## tetragonal lanthanum orthovanadate [I41/amd], point defect Cu_V, 1-in-6 replacement
HSE06 results
remark: doubtful: two programs disagree under PBEsol
theoretical width of the largest electronic gap close to E_F: 1.715 eV
net magnetic moment of the simulation cell (spin only): 4 μ_B
experiment: undoped LaVO4 (monoclinic monazite, P21/c): band gap = 3.4 eV (powder, 300 K, diffuse reflectance)

## monoclinic SnZnBa2 (010) [P21/m], 14.4 Å thick film
r2SCAN+SOC results
remark: doubtful: it includes the strain energy of another functional's geometry
γ_surf: 0.56 J/m²

## Cr2CoIrC [C2/m]
SevenNet-l3i5 (machine-learned potential) results
Hill shear modulus: 87.33 GPa
E_VRH: 233.6 GPa
maximum phonon frequency at Γ (simulation cell): 726.6 cm-1
mixing enthalpy with respect to R-3m Cr2Ir2C and R-3m Cr2Co2C: -0.862 meV atom⁻¹
Hill-averaged Poisson ratio: 0.338
longitudinal wave speed c_L in a polycrystal: 5.675 km/s

## orthorhombic NiRu4 (110) [Immm], 8.6 Å thick film
r2SCAN+rVV10 results
N(E) within ~0.2 eV of E_F: 1.331 states/eV per atom

## tetragonal Al3Cu2Rh [P4/mmm]
PBEsol results
N(E) within ~0.4 eV of E_F: 0.328 states/eV per atom

## tetragonal TlCo2Se2 (101) [I4/mmm], 7.3 Å thick film
BEEF-vdW results
magnetic moment: 0.00 μ_B/atom

## monoclinic ZnCu2SiS2Se2 [C2]
r2SCAN results
theoretical width of the largest electronic gap close to E_F: 1.238 eV
theoretical ε(lowest unoccupied) − ε(highest occupied): 1.238 eV

## trigonal ordered Hg0.5Zn0.5Te [P3m1]
PBEsol results
theoretical E_g: 0.00 eV

## FeCo2Ga [Fm-3m], Sn substituting for Co, 1 in 16
r2SCAN+rVV10 results
N(E) within ~0.4 eV of E_F: 0.336 states/eV per atom
spin polarization near the Fermi level: -4.86 %
net magnetic moment of the simulation cell (spin only): 43.39 μ_B
largest atomic spin magnetic moment: 3.055 μ_B

## InAl2NAs2 [P1]
HSE06 results
theoretical E_g: 0.00 eV

## tetragonal Pt9MnLa2 [P4/mmm], neutral point defect V_Pt (site 3 of 4), 24-atom supercell
r2SCAN results
N(E) within ~0.4 eV of E_F: 0.609 states/eV per atom
spin polarization near the Fermi level: 3.74 %
net magnetic moment of the simulation cell (spin only): 9.885 μ_B
largest atomic spin magnetic moment: 4.144 μ_B

## delafossite copper(I) gallium oxide (10-10), 5.1 Å thick film
HISS+SOC results
theoretical E_g: 0.63 eV
experiment: bulk CuGaO2 (R-3m): band gap = 2.55 eV (powder, optical absorption)

## cubic IrMnTaTi [F-43m]
PBEsol results
N(E) within ~0.2 eV of E_F: 1.141 states/eV per atom
mean Fermi speed: 2.665 10⁵ m/s
Hill shear modulus: 54.15 GPa
E_VRH: 151.5 GPa
C11: 284.7 GPa
C12: 231.7 GPa

## CuAuPd4, (110)-oriented slab, t ≈ 12 Å, outermost Au atoms replaced with Ag
optPBE-vdW results
work function Φ: 5.20 eV

## trigonal ordered Cd0.5Zn0.5Te [P3m1], point defect I_Te (next to 1 Cd and 3 Zn), 1-in-18 replacement
r2SCAN results
lattice constant a: 4.513 angstrom
unit-cell parameter c: 7.359 angstrom
average bond length at the dopant site (4 nearest neighbors): 3.008 angstrom
volume change per atom: 1.894 %

## Sr2HfTiO6 [C2/m], neutral F interstitial, 30-atom cell
r2SCAN results
net magnetic moment of the simulation cell (spin only): 1 μ_B
largest atomic spin magnetic moment: 0.451 μ_B

## monoclinic SnHfS4 [C2/c], 2D slab, 1-layer slab
r2SCAN+rVV10 results
reciprocal of the direction-averaged inverse hole effective mass: 0.464 m_e

## NiCuMg2Ge2, (010)-oriented slab, film thickness ca. 12 Å, Miller indices {001} in the underlying tetragonal lattice, Zn substitution at the outermost Mg positions
mBEEF results
N(E) within ~0.2 eV of E_F: 0.441 states/eV per atom

## hexagonal Al3ZnSc3Si2 (10-10) [P-62m], 5.8 Å thick film
PBEsol results
γ_surf: 1.48 J/m²

## MgCd2STe2 [Imm2], (010) surface, 19.9 Å film
HSE06 results
γ_surf: 0.23 J/m²

## V2O5 [P21/c]
r2SCAN0 results
theoretical width of the largest electronic gap close to E_F: 4.434 eV
theoretical ε(lowest unoccupied) − ε(highest occupied): 4.434 eV
experiment: V2O5 (Pmmn): band gap = 2.1 eV

## monoclinic B4NP2As (010) [Cm], 7.6 Å thick film
PBEsol results
conduction band minimum below the vacuum level: 4.56 eV

## orthorhombic SrHN (001) [Cmcm], 16.3 Å thick film
HSE06 results
theoretical E_g: 2.18 eV

## Ru4IrCo9 [P3m1], Mn substituting for Co (site 2 of 9), 2.78% Mn
PBEsol results
lattice constant a: 2.595 angstrom
unit-cell parameter c: 28.06 angstrom
average bond length at the dopant site (12 nearest neighbors): 2.519 angstrom
volume change per atom: 0.075 %

## thortveitite-type indium digermanate, point defect Cd_Ge, 1-in-6 replacement
HSE06 results
theoretical width of the largest electronic gap close to E_F: 1.962 eV
theoretical ε(lowest unoccupied) − ε(highest occupied): 1.962 eV
net magnetic moment of the simulation cell (spin only): 2 μ_B
largest atomic spin magnetic moment: 0.741 μ_B
experiment: undoped In2Ge2O7 (C2/m): band gap = 4.43 eV

## monoclinic CuNiPdLa2 (010) [P21/m], 4.1 Å thick film
PBEsol results
N(E) within ~0.2 eV of E_F: 0.891 states/eV per atom

## orthorhombic Ga5N3SeS2 [Pmm2]
r2SCAN results
mean interatomic distance between sulfur and its 2 nearest neighbouring atoms: 2.265 angstrom

## monoclinic Pb4S2SeTe [Pm]
r2SCAN results
theoretical width of the largest electronic gap close to E_F: 0.500 eV
theoretical ε(lowest unoccupied) − ε(highest occupied): 0.500 eV

## rhombohedral Ni4SrO8 [R-3m]
r2SCAN results
N(E) within ~0.4 eV of E_F: 0.353 states/eV per atom
spin polarization near the Fermi level: 12.96 %
largest atomic spin magnetic moment: 1.670 μ_B

## hexagonal Mo3CsTe3 [P63/m]
PBEsol results
remark: without LO-TO splitting
top zone-centre optical mode: 272 cm-1

## tetragonal CoIrSr2Si2 [P-4m2]
PBEsol results
N(E) within ~0.4 eV of E_F: 0.540 states/eV per atom

## tetragonal PrNaO2 (001) [I41/amd], 5.4 Å thick film
PBEsol results
γ_surf: 0.60 J/m²